ReB2-type manganese diboride; r2SCAN; formation energy per atom: -0.23 eV/atom; vs observed: MnB2 (P6/mmm): formation enthalpy = -63.3 kJ/mol (298 K, solution calorimetry)
Bi2ZnSnO8 (C2/c); r2SCAN; magnetic moment per atom: 0.00 Bohr magnetons per atom
low-temperature lithium orthoarsenate; r²SCAN+rVV10; average volume per atom: 10.2 A^3/atom
orthorhombic Al2Ir3Os2ZrHf2LiSi (Imm2); r2SCAN; formation energy per atom: -0.82 eV/atom